First-principles data

Calculations on InGa2Al3As6 (space group P3m1, no. 156) (under biaxial strain of +4.5% in the (0001) plane, other dimensions fixed) with DFT-PBEsol (remark: without LO-TO splitting) yield a top zone-centre optical mode of 347 cm^-1.
Calculations on D022 TaNi3 (space group I4/mmm) (-1.2% biaxial strain in the (100) plane) with DFT-PBEsol (remark: without LO-TO splitting) yield a top zone-centre optical mode of 258 cm^-1.
With MACE-MPA-0 (machine-learned potential), we obtain for SiGeO4 (space group P1) (remark: without LO-TO splitting) a top zone-centre optical mode of 1076 cm^-1.
With PET-MAD-S 1.6 (machine-learned potential), we obtain for Zr2Pt2GaSb (space group I-42d, no. 122) (remark: without LO-TO splitting) a top zone-centre optical mode of 223 cm^-1.
Calculations on Cs2La2ZnCdS6 (space group Amm2, no. 38) with DFT-PBEsol (remark: without LO-TO splitting) yield a top zone-centre optical mode of 306 cm^-1.
With MACE-MPA-0 (machine-learned potential), we obtain for LuScV2O8 (space group I-4m2) (remark: without LO-TO splitting) a top zone-centre optical mode of 896 cm^-1.
Calculations on Zn3Hg3Se2S4 (space group Cm, no. 8) with Stillinger-Weber (force field) (remark: without LO-TO splitting) yield a top zone-centre optical mode of 423 cm^-1.
In experiments on unstrained PtO2 (α, P-3m1), the highest zone-centre phonon is 560 cm⁻¹ (Eg, highest of Raman-active modes only, Raman scattering). Calculations on alpha-PtO2 (space group P6_3mc, no. 186) (biaxial ε∥ = +2%, (0001) plane) with r2SCAN+D3(BJ) (remark: without LO-TO splitting) yield a top zone-centre optical mode of 578 cm^-1.
Calculations on AgCu7 (space group Fm-3m, no. 225) with DFT-PBEsol (remark: without LO-TO splitting) yield a top zone-centre optical mode of 270 cm^-1.
Calculations on WPtAg (space group P4/nmm, no. 129) with HSEsol (remark: without LO-TO splitting) yield a top zone-centre optical mode of 229 cm^-1.
Calculations on BaScSiF (space group P4/nmm) (-1.5% biaxial strain in the (100) plane) with MACE-MPA-0 (machine-learned potential) (remark: without LO-TO splitting) yield a top zone-centre optical mode of 298 cm^-1.
With SevenNet-0+D3(BJ) (machine-learned potential), we obtain for YSeCl (space group F-43m, no. 216) (remark: without LO-TO splitting) a top zone-centre optical mode of 184 cm^-1.
With DFT-HSE06, we obtain for HfAuCu4 (space group F-43m) (remark: without LO-TO splitting) a top zone-centre optical mode of 326 cm^-1.
With DFT-r2SCAN, we obtain for Y3Tl3ZrTe8 (space group R-3m, no. 166) (remark: without LO-TO splitting) a top zone-centre optical mode of 185 cm^-1.
With DFT-r2SCAN, we obtain for Pb3Ge5 (space group Amm2, no. 38) (biaxial ε∥ = +2.25%, (010) plane) (remark: without LO-TO splitting) a top zone-centre optical mode of 235 cm^-1.
Calculations on RbLiCdS2 (space group P3m1, no. 156) with DFT-PBEsol (remark: without LO-TO splitting) yield a top zone-centre optical mode of 333 cm^-1.
Calculations on YZr2Al (space group P4/mmm, no. 123) with DFT-r2SCAN (remark: without LO-TO splitting) yield a top zone-centre optical mode of 234 cm^-1.
Calculations on Ba2SrS3 (space group Immm, no. 71) with DFT-r2SCAN (remark: without LO-TO splitting) yield a top zone-centre optical mode of 214 cm^-1.
Experimentally, unstrained BaRuO3 (9-layer polytype, R-3m) has a highest zone-centre phonon of 625 cm⁻¹ (single crystal, 300 K, Raman scattering). Calculations on 9R-BaRuO3 (-2.4% axial strain in the [11-20] direction) with DFT-PBEsol (remark: without LO-TO splitting) yield a top zone-centre optical mode of 696 cm^-1.
Calculations on Cs3AgTe (space group P6_3/m, no. 176) (-1.5% axial strain in the [0001] direction) with DFT-PBEsol (remark: without LO-TO splitting) yield a top zone-centre optical mode of 173 cm^-1.
With DFT-r2SCAN, we obtain for ScNbO4 (space group C2/m) (+2.4% biaxial strain in the (001) plane, other dimensions held) (remark: without LO-TO splitting) a top zone-centre optical mode of 839 cm^-1.
With DFT-r2SCAN, we obtain for SrLa2SnO6 (space group R3, no. 146) (same cell size and shape as CaLa2SnO6) (remark: without LO-TO splitting) a top zone-centre optical mode of 672 cm^-1.
Calculations on CsTlCu2Br3Cl (space group P1, no. 1) with DFT-PBEsol (remark: without LO-TO splitting) yield a top zone-centre optical mode of 363 cm^-1.
With DFT-r2SCAN, we obtain for TiPdNiIn (space group F-43m, no. 216) (remark: without LO-TO splitting) a top zone-centre optical mode of 203 cm^-1.
Calculations on La2PdZnAs2O2 (space group P-4m2, no. 115) with DFT-PBEsol (remark: without LO-TO splitting) yield a top zone-centre optical mode of 419 cm^-1.
With DFT-PBEsol, we obtain for TaNiAs (space group P-62m, no. 189) (remark: without LO-TO splitting) a top zone-centre optical mode of 282 cm^-1.
With MACE-MPA-0 (machine-learned potential), we obtain for Na4GaI5 (space group I4/m) (remark: without LO-TO splitting) a top zone-centre optical mode of 118 cm^-1.
Calculations on ZrRuCuZn (space group Pmmm, no. 47) with DFT-PBEsol (remark: without LO-TO splitting) yield a top zone-centre optical mode of 236 cm^-1.
With MACE-MPA-0 (machine-learned potential), we obtain for cubic AuCaBi (remark: without LO-TO splitting) a top zone-centre optical mode of 161 cm^-1.
Calculations on KLiO (space group Cmce, no. 64) with DFT-r2SCAN (remark: without LO-TO splitting) yield a top zone-centre optical mode of 677 cm^-1.
With GFN1-xTB (tight binding), we obtain for Ga4AlP5 (space group Imm2, no. 44) (remark: without LO-TO splitting) a top zone-centre optical mode of 384 cm^-1.
Calculations on RbLi2VO4 (space group I-42m, no. 121) with DFT-r2SCAN (remark: without LO-TO splitting) yield a top zone-centre optical mode of 830 cm^-1.